When KInSe<sub>2</sub> (space group I-42d) is calculated with vdW-DF3-opt1 (remark: doubtful: it relaxed to a cell whose proportions differ from the given one's by over 8%), the conduction-band effective mass is 0.24 m₀. We ran HSE06 on NbRuCo (space group P6<sub>3</sub>/mmc) (remark: without LO-TO splitting) and found that its top zone-centre optical mode is 270 1/cm. When YSc2In2N5 (space group Immm) is calculated with MACE-MPA-0 (machine-learned potential), the ΔE relative to the Imm2 configuration is -6.416 meV/atom. When SrTlO<sub>6</sub>I (space group P312) is calculated with r²SCAN-L, the theoretical band-gap energy is 1.78 eV. We ran PBEsol on Zn<sub>3</sub>Se<sub>2</sub>Te (space group I-4m2) and found that its formation energy is -0.56 eV atom⁻¹. When Ta<sub>2</sub>V<sub>2</sub>CrRh (space group Cm) is calculated with PBEsol, the formation energy is -0.15 eV atom⁻¹. When ScRh<sub>4</sub>In<sub>3</sub> (space group Pmmm) (uniaxial strain ε = +3% along [010]) is calculated with PBEsol, the atomic volume is 16.4 A^3/atom. We ran PET-MAD-S 1.6 (machine-learned potential) on KInTe (space group Cmcm) and found that its lowest zone-center optical phonon frequency (negative if imaginary) is 44.35 1/cm. We ran HSE06 on SrLiAs (space group P6<sub>3</sub>/mmc) and found that its theoretical band-gap energy is 1.91 eV. We ran LDA on TiNb<sub>3</sub>S<sub>8</sub> (space group P-3m1) (-2% (0001) biaxial strain) and found that its theoretical band-gap energy is 0.00 eV. We ran r2SCAN on Ni<sub>3</sub>Li (space group Pmm2) (remark: without LO-TO splitting) and found that its top zone-centre optical mode is 479 1/cm. We ran LDA on Co<sub>3</sub>Ni (space group R-3m) and found that its net magnetic moment μ is 1.30 Bohr magnetons per atom. We ran rMS-RPBEl on CdAl<sub>4</sub>Se<sub>7</sub> (space group C2/c) (remark: doubtful: it includes the strain energy of another functional's geometry) and found that its formation energy is -0.73 eV atom⁻¹. We ran r²SCAN+D3(BJ) on ZrPtSSe3 (space group Pm) and found that its orientationally averaged effective hole mass (harmonic average) is 0.523 m₀, its Voigt–Reuss–Hill shear modulus is 23.33 GPa, its E<sub>Hill</sub> is 58.40 GPa and its Voigt-Reuss-Hill Poisson ratio ν<sub>VRH</sub> is 0.252. We ran HSE06 on Ti<sub>3</sub>MoCo<sub>2</sub>Si<sub>2</sub>Ge (space group Ima2) and found that its density of electronic states g(E) within roughly 0.4 eV on either side of the Fermi level is 0.354 states/eV per atom. We ran PBEsol on ZrTe<sub>3</sub>Se (space group Ama2) and found that its lowest zone-center optical phonon frequency (negative if imaginary) is 57.75 1/cm. We ran rev-vdW-DF2 on SnGe<sub>5</sub>N<sub>8</sub> (space group F-43m) and found that its orientationally averaged effective hole mass (harmonic average) is 0.982 m₀. When CIN (space group R3m) (at a pressure of 1 GPa) is calculated with DD-RSH-CAM, the theoretical band-gap energy is 7.08 eV. We ran LDA on Hg<sub>3</sub>SnZnTe<sub>5</sub> (space group R3m) and found that its atomic volume is 26.3 A^3/atom. When WPd<sub>2</sub>Ni<sub>2</sub> (space group C2/m) is calculated with MACE-MPA-0 (machine-learned potential), the formation energy is -0.06 eV atom⁻¹. When Sc<sub>4</sub>SiGe<sub>3</sub> (space group P-1) (P-1 ordered phase, 25% dissimilar pairs) is calculated with PBEsol, the formation energy is -0.90 eV atom⁻¹. When RaSrSTe (space group Cm) is calculated with PBEsol, the formation energy is -1.83 eV atom⁻¹. We ran r2SCAN on antimony phosphide (space group C2/m) (at a pressure of 1 GPa) and found that its density of electronic states g(E) within roughly 0.2 eV on either side of the Fermi level is 0.208 states/eV per atom and its average v<sub>F</sub> is 10.57 10⁵ m/s. When Fe<sub>2</sub>Ir<sub>2</sub>Pd<sub>3</sub> (space group R3m) is calculated with MACE-MPA-0 (machine-learned potential), the lowest zone-center optical phonon frequency (negative if imaginary) is 38.23 1/cm. We ran r²SCAN+D3(BJ) on C<sub>4</sub>H<sub>12</sub>Br<sub>6</sub>O<sub>4</sub>Ta<sub>2</sub> (space group P-1) (at a pressure of 1.5 GPa) (remark: doubtful: the k-points may have missed a band edge, or a crossing of bands) and found that its conduction-band effective mass is 4.65 m₀. When IrNiCu<sub>5</sub> (space group Cm) is calculated with PBEsol, the mass density is 11.56 g/cc, the mean nearest-neighbour distance is 2.491 angstrom, the a-axis lattice constant is 8.469 angstrom, the b-axis lattice constant is 2.540 angstrom, the lattice constant c is 7.626 angstrom and the conventional-cell β is 95.22 degrees. When MnO3Cl (space group Cmc21) (at 4 GPa) is calculated with HSE06+D3, the a-axis lattice constant is 6.615 angstrom, the b-axis lattice constant is 9.655 angstrom, the lattice constant c is 4.689 angstrom, the mass density is 3.070 g/cc, the mean nearest-neighbour distance is 1.652 angstrom and the minimum first-shell distance around Cl is 2.058 angstrom. Experiment gives MnO3Cl (Cmc21) a = 7.154, b = 10.083, c = 5.009 Å (single crystal, single-crystal X-ray diffraction, on the paper's own axes). When CsGa<sub>5</sub>S<sub>8</sub> (space group C2/m) is calculated with PBEsol, the atomic volume is 21.6 A^3/atom. We ran r2SCAN on MgMnCo2 (space group R-3m) (remark: doubtful) and found that its highest Γ-point phonon frequency of the simulation cell is 354.6 1/cm and its largest on-site spin moment is 3.445 Bohr magnetons. We ran HSE06+D3 on Sn<sub>6</sub>H<sub>16</sub>O<sub>4</sub>P<sub>2</sub> (space group P-1) (-0.75% (100) biaxial strain) and found that its theoretical direct band gap is 3.761 eV, its orientationally averaged effective hole mass (harmonic average) is 1.354 m₀, its E<sub>strain</sub> is 0.185 meV/atom and its average in-plane stress (σ<sub>xx</sub> + σ<sub>yy</sub>)/2 (tensile > 0) is -0.109 GPa. When Fe<sub>2</sub>PtAl<sub>3</sub> (space group P4/mmm) (uniaxial strain ε = +1% along [100]) is calculated with HSE06, the net magnetic moment μ is 0.01 Bohr magnetons per atom. When LaY<sub>3</sub>As<sub>4</sub> (space group Cmmm) is calculated with PBEsol, the atomic volume is 25.0 A^3/atom.